DFT results

DFT (PBEsol) run on NiCoHfSi3 in R3m, +1.5% biaxial strain in the (0001) plane finished: density of states N(E) averaged over approximately EF ± 0.2 eV = 0.373 states/eV per atom, strain energy = 5.111 meV/atom, direction-averaged in-plane stress σip (positive for tension) = 3.832 GPa
r2SCAN meta-GGA run on YPo in Fm-3m (remark: without LO-TO splitting) finished: highest-frequency Γ mode without LO–TO splitting = 147 cm⁻¹
DFT (PBEsol) run on CuCoWNb in Pmm2 finished: wavenumber of the lowest-lying optical phonon at the Brillouin zone centre (negative if imaginary) = 46.54 cm⁻¹
r2SCAN meta-GGA run on Pb3GeO8 in P2, -1.5% biaxial strain in the (001) plane finished: longest O–neighbour distance in the first coordination sphere = 2.188 Å, strain component in the direction normal to (001) = 1.425 %
PBE0 run on Mg2Sn3Se2Te3 in Immm finished: calculated bandgap = 1.2 eV
BEEF-vdW run on CuNa2NiO4 in P2/m finished: cell volume per atom = 11 Å³ per atom
PET-MAD-S 1.6 (machine-learned potential) run on Ga3ScN2As2 in Cm, at 3 GPa finished: cell volume per atom = 17 Å³ per atom
r2SCAN0 run on molybdenum digermanide in P6222, -1.5% biaxial strain in the (0001) plane finished: calculated lowest direct band-gap energy E_dir = 1.587 eV, strain energy = 8.007 meV/atom, direction-averaged in-plane stress σip (positive for tension) = -6.035 GPa
DFT (PBEsol) run on LiCu2TaSeS3 in Ima2 finished: total-energy difference E − E(ordered Cm) = 1.498 meV/atom
DFT-LDA run on Zn2Sn2GeO8 in C2/m (remark: doubtful: it includes the strain energy of another functional's geometry) finished: E_form = -1.8 eV/atom
rev-vdW-DF2 run on WSSe in P3m1, +1.5% biaxial strain in the (0001) plane finished: effective mass of electrons = 0.43 m_0
GFN1-xTB (tight binding) run on Ge3Si8C in P3m1 (remark: without LO-TO splitting) finished: highest-frequency Γ mode without LO–TO splitting = 504 cm⁻¹
DFT-LDA run on C2H6N4O2 in P21/c (remark: doubtful: it includes the strain energy of another functional's geometry) finished: E_form = -0.6 eV/atom
DFT (PBEsol) run on Hg6Sn2Se6TeS in Imm2 finished: cell volume per atom = 24 Å³ per atom
r2SCAN meta-GGA run on TaTiPb2O6 in P4/mmm finished: cell volume per atom = 13 Å³ per atom
MACE-MPA-0 (machine-learned potential) run on Y6AsP4Bi in C2/m, +0.8% uniaxial strain along [001] finished: strain energy = 0.553 meV/atom, uniaxial stress (tension positive) = 0.905 GPa
MACE-MPA-0 (machine-learned potential) run on potassium azide in R-3m finished: cell volume per atom = 21 Å³ per atom [experiment: KN3 (I4/mcm): volume = 16.62 Å³/atom (diffraction)]
DFT (PBEsol) run on Al2InNP2 in P3m1 finished: E_form = -0.3 eV/atom
r2SCAN meta-GGA run on VHf6Sb2 in P-62m, +1.8% shear strain between [1-100] and [0001] finished: density of states N(E) averaged over approximately EF ± 0.2 eV = 0.740 states/eV per atom, strain energy = 1.792 meV/atom, τ = 1.511 GPa
r2SCAN meta-GGA run on Pd3MnLa2P4 in P-4m2 (remark: not the ground state) finished: K0 = 114 GPa
AM05 run on delafossite CuGaO2 in R-3m, +1.5% uniaxial strain along [11-20] finished: calculated bandgap = 0.9 eV [experiment: unstrained CuGaO2 (R-3m): band gap = 2.55 eV (powder, optical absorption)]
PBEsol+DMFT run on Pt9FeW2 in P4/mmm finished: maximum dynamically screened moment of a d shell in the paramagnetic state = 2.792 μ_B, largest equal-time local magnetic moment of any d shell = 2.898 μ_B
MGGAC run on CaGe2O5 in P-1 finished: energy at which optical absorption first reaches 10 per micrometre = 5.546 eV, power reflection coefficient at 589 nm = 8.686 %, RI at 589 nm = 1.836, k (589 nm) = 0.000, RI at 193 nm = 2.129, k (193 nm) = 0.268
mBEEF run on VWGe in P4/nmm finished: density of states N(E) averaged over approximately EF ± 0.2 eV = 0.737 states/eV per atom